We ran DFT (PBEsol) on a sheet of HfVS4 (space group P2/m) (1 layer) and found that its net moment is 0.2 μB per atom.

Experiment gives BN (P-6m2) an optical gap of 5.83 eV (film, 1 layer, UV-vis absorption). When a nanosheet of BN (space group P-6m2) (3-layer) is calculated with rev-vdW-DF2 (remark: doubtful), the calculated band gap is 4.4 eV.

When a (001)-oriented cubic Na3PS4 surface (17.3 Å thin film) is calculated with DFT (PBEsol), the electron affinity is 3.4 eV.

We ran r2SCAN meta-GGA on Ti4CoIrNi2Si4 (space group Pm) and found that its energy of formation is -0.9 eV per atom.

We ran DFT (PBE) on CoAl3 (space group P4/mmm) and found that its lattice constant a is 2.754 Å and its lattice constant c is 7.480 Å.

We ran PET-OMAD-S (machine-learned potential) on WRuN (space group P4/nmm) and found that its shear modulus (Hill average) is 132.8 GPa, its Young's modulus (Hill average) is 350.7 GPa, its elastic constant C11 is 644.0 GPa, its elastic constant C12 is 216.5 GPa, its elastic constant C13 is 189.8 GPa and its elastic constant C33 is 485.4 GPa.

When a (110)-oriented Li4BaP2 surface (space group I4_1/amd) (6.6 Å thin film) is calculated with DFT (PBEsol), the electron affinity is 2.2 eV.

When the (11-20) surface of SiC2 (space group P-3m1) (5.8 Å film) is calculated with non-SCC DFTB (tight binding), the surface energy is 1.5 J/m².

When a sheet of InGa7Se8 is calculated with PBE0@PBE, the calculated band gap is 3.5 eV.

When a (11-20)-oriented Ga3PAs2 surface (space group P3m1) (7.9 Å thin film) is calculated with DFT (PBE), the electron affinity is 3.9 eV.

When a Hg dopant on a Cd site (Hg_Cd) in rock-salt CdO (substitution level 1/16) is calculated with r2SCAN meta-GGA, the density of states within about 0.4 eV of the Fermi level is 0.156 states/eV per atom.

We ran r2SCAN+rVV10 on Bi substituting for Sn in NaSnP (space group P63mc) (1 in 8) and found that its substitution energy is 1.1 eV.

When cubic perovskite SrNbO3 is calculated with DFT (PBEsol), the density of states within about 0.4 eV of the Fermi level is 0.238 states/eV per atom, the shear modulus (Hill average) is 86.62 GPa, the Young's modulus (Hill average) is 225.6 GPa, the elastic constant C11 is 381.9 GPa, the elastic constant C12 is 93.86 GPa and the elastic constant C44 is 60.85 GPa.

When GaN (P63mc) is measured, the ionisation energy is 7.5 eV (p-type; sum of electron affinity and band gap). We ran PBEsol+D3(BJ) on a (110)-oriented zinc-blende GaN surface (8.0 Å thin film) and found that its ionization potential is 5.8 eV.

When a nanosheet of 1T-CrTe2 (4-layer) is calculated with r2SCAN+rVV10, the work function is 5.6 eV.

We ran r2SCAN meta-GGA on Cs2TeSeO8 (space group I-4m2) and found that its density of states within about 0.4 eV of the Fermi level is 0.821 states/eV per atom.

As measured, IrGa3 (P42/mnm) has a formation enthalpy of -165 kJ/mol (298 K, direct synthesis calorimetry). We ran r2SCAN meta-GGA on IrGa3 (space group P4_2/mnm) (remark: doubtful: it includes the strain energy of another functional's geometry) and found that its energy of formation is -0.4 eV per atom.

When Al substituting for Pb in a sheet of PbO (25% Al) is calculated with r2SCAN meta-GGA, the net spin moment of the cell is 1 μB and the largest spin moment on one atom is 0.144 μB.

We ran DFT (PBEsol) on a thin (001)-oriented layer of MgMnGe (t ≈ 13 Å, outermost Mg atoms replaced with Ga) and found that its work function is 4.8 eV.

When a nanosheet of SbAsO4 (space group P2_1/m) (2-layer) is calculated with r2SCAN+D3(BJ), the mean distance to the nearest neighbour is 1.746 Å, the height between the outermost atoms is 8.728 Å and the mean spacing of the layers is 5.372 Å.

We ran rSCAN on PbSi5C6 (space group Cm) and found that its hole mass (harmonic mean over directions) is 0.688 m_e.

When the (010) surface of HfZrO4 (space group P21/m) (3.6 Å film) is calculated with LAK, the ionization potential is 6.6 eV.

We ran DFT (PBEsol) on a (010)-oriented SnGe2Te3 surface (space group Cm) (8.5 Å thin film) and found that its mean distance to the nearest neighbour is 2.798 Å, its distance between the film's outermost nuclei is 6.606 Å and its shortest distance between two atoms is 2.758 Å.

When a neutral Pb monovacancy (V_Pb) in Pb2ZrTiO6 (space group P4mm) (30 atoms/cell) is calculated with DFT (PBE), the mean outward shift of the defect site's first shell of neighbours is 0.298 Å and the largest shift of a host atom is 0.657 Å.